DFT results

With r2SCAN, we obtain for BaCd2 (P6_3/mmc) a theoretical density of 6.68 g/cm³, an energy above the convex hull of competing phases of 33 meV/atom, an E_coh per atom of 1.74 eV atom⁻¹ and a DOS at the Fermi level of 0.73 per eV per atom.
Calculations on CeSi (Pnma) with r2SCAN yield an atomic volume of 24.4 Å3/atom. Experimentally, CeSi (Pnma) has a volume of 24.42 Å³/atom (diffraction).
With r²SCAN+U, we obtain for Cs2RbCrO4 (P2_1) a ΔH_f of -1.97 eV atom⁻¹.
Calculations on CsPdF3 (P63/mmc) with PBE yield an atomic volume of 21.0 Å3/atom.
With r2SCAN, we obtain for RbAg3S2 (C2/m) an atomic volume of 23.2 Å3/atom. In experiments on it, the volume is 23.08 Å³/atom (diffraction).
With G0W0 from r²SCAN, we obtain for Cs2Ti2O5 (R-3m) a theoretical E_g,dir − E_g (G0W0, no excitonic effects) of 0.00 eV.
With PBE, we obtain for Ta2Ni6B7 (P-3) a ΔH_f of -0.39 eV atom⁻¹.
Calculations on Zr3Ni2PtAl3 (P-62m) with r2SCAN yield a magnetization M of 0.00 Bohr magnetons per atom.
With r²SCAN+U, we obtain for CuVF7 (C2/m) a ΔH_f of -2.37 eV atom⁻¹.
With r2SCAN, we obtain for BaThO3 (Pnma) a ΔH_f of -3.50 eV atom⁻¹.
With r²SCAN+D4, we obtain for (POCl3)(Cl2) (R3m) a magnetization M of 0.00 Bohr magnetons per atom.
Calculations on Zr5BSb3 (P6_3/mcm) with r2SCAN yield a theoretical density of 7.64 g/cm³, an E_coh per atom of 5.59 eV atom⁻¹ and a DOS at the Fermi level of 0.314 per eV per atom.
With r2SCAN, we obtain for Gd4C2H2Se (P6_3/mmc) an atomic volume of 17.5 Å3/atom.
With HSE06, we obtain for KAgO2 (Cmcm) a theoretical E_g^dir of 3.20 eV, a theoretical density of 3.86 g/cm³ and an energy above the convex hull of competing phases of 63 meV/atom.
With r²SCAN+rVV10, we obtain for RbCuCl3 (I4/mcm) an atomic volume of 23.6 Å3/atom. Measurements on RbCuCl3 (Pbcn) find a volume of 25.63 Å³/atom (diffraction).
Calculations on K2NaInBi2 (Ibam) with r²SCAN+rVV10 yield a magnetization M of 0.00 Bohr magnetons per atom.